DFT (PBEsol) predicts that Li₂NiAlO₄ (No. 12) (+1.5% biaxial strain in the (001) plane, other dimensions held) has a net moment of 0.12 μB per atom.
SevenNet-l3i5 (machine-learned potential) predicts that CoAgCu₂Al₆ (No. 156) has a lowest optical phonon at the zone centre (negative if imaginary) of 66.79 cm⁻¹.
DFT (LDA) gives L12 ScGa₃ a density of states within about 0.2 eV of the Fermi level of 0.421 states/eV per atom.
DFT (r2SCAN) gives a two-dimensional (2D) nanosheet of NbSe₂ (-1.5% biaxial strain in its plane) a work function of 5.66 eV.
DFT (LDA) predicts that 4H-SiC (P63mc) (+2.25% biaxial strain in the (0001) plane, other dimensions held) has a lowest optical phonon at the zone centre (negative if imaginary) of 191.1 cm⁻¹ and a mean electronic relative permittivity of 7.190. In experiments on unstrained SiC (4-layer polytype, P63mc), the electronic permittivity is 6.56 (in the basal plane, long-wavelength limit of Cauchy fit to measured indices).
rev-vdW-DF2 gives MnNiP₂S₆ (No. 5) (+1.2% biaxial strain in the (001) plane) a lattice constant a of 5.954 Å, a lattice constant b of 10.32 Å, a lattice constant c of 6.589 Å, a density of 3.160 g/cm³, a mean distance to the nearest neighbour of 2.144 Å and a shortest distance from S to its first shell of neighbours of 2.053 Å.
DFT (LDA) predicts that TiMoS4 (P-6m2) has a shear modulus (Hill average) of 34.71 GPa, a Young's modulus (Hill average) of 88.19 GPa, an elastic constant C11 of 204.3 GPa, an elastic constant C12 of 67.21 GPa, an elastic constant C13 of 16.70 GPa and an elastic constant C33 of 68.29 GPa.
DFT (PBEsol) gives CGeSi₄ (No. 44) a volume of 16.7 Å³ per atom.
DFT (r2SCAN) gives NbMoS₃ (No. 11) a density of states within about 0.2 eV of the Fermi level of 0.325 states/eV per atom.
DFT (LDA) gives ordered Ga₀.₇₅Al₀.₂₅Sb (No. 160) a lattice constant a of 4.301 Å, a lattice constant c of 42.04 Å, a density of 5.351 g/cm³, a mean distance to the nearest neighbour of 2.626 Å, a shortest distance from Al to its first shell of neighbours of 2.638 Å and a longest distance from Al to its first shell of neighbours of 2.654 Å.
RPBE+D3 predicts that RbHg₂BO₃F₂ (No. 155) (remark: doubtful) has a hole mass (harmonic mean over directions) of 2.238 m_e.
PW91 predicts that a sheet of Sn4S5Se3 (remark: doubtful) has an ionization potential of 6.19 eV.
WC predicts that GeSi3 (P21/m) (at 4.5 GPa) (remark: doubtful: the gap is so narrow that the bands may be crossed or inverted) has a computed band gap of 0.09 eV.
DFT (r2SCAN) gives AgFe₂BiO₄ (No. 129) a largest spin moment on one atom of 3.600 μB.
DFT (PBEsol) gives a two-dimensional (2D) nanosheet of ordered Ge₀.₅Sn₀.₅SSe (-1.2% biaxial strain in its plane) an electron affinity of 5.49 eV.
WC predicts that Ni₃Au (No. 221) has an energy of formation of 0.14 eV per atom.
DFT (PBE) predicts that CdZn₅O₆ (No. 8) (on the lattice of MgZn5O6) has a mean distance to the nearest neighbour of 1.981 Å and a mean distance from the Cd site to its 4 nearest neighbours of 2.159 Å.
SevenNet-0 (machine-learned potential) gives Ti₂N₂O (No. 36) a lowest optical phonon at the zone centre (negative if imaginary) of 121.6 cm⁻¹.
DFT (PBEsol) predicts that LaPb₃ (No. 221) has a density of 10.86 g/cm³, a mean distance to the nearest neighbour of 3.451 Å, a lattice constant a of 4.881 Å and a mean distance from the Pb site to its 12 nearest neighbours of 3.451 Å. Experimentally, LaPb3 (Pm-3m) has a = 4.903 Å (ordered Cu3Au type).
PW91 gives WN (No. 186) a computed band gap of 0.00 eV.
MACE-MPA-0 (machine-learned potential) predicts that LiHZnP₂O₇ (No. 2) (remark: without LO-TO splitting) has a top optical phonon of 1628 cm⁻¹.
DFT (LDA) gives w-BN (remark: without LO-TO splitting) a top optical phonon of 1133 cm⁻¹. Measurements on BN (hexagonal, AA' stacking, P63/mmc) find a highest zone-centre phonon of 1367 cm⁻¹ (infrared spectroscopy).
MACE-MPA-0 (machine-learned potential) predicts that SrEuCuO₄ (No. 107) has a bulk modulus of 125 GPa.
revPBE+D3(BJ) predicts that GaB₃N₃P (No. 25) has a volume of 11.2 Å³ per atom.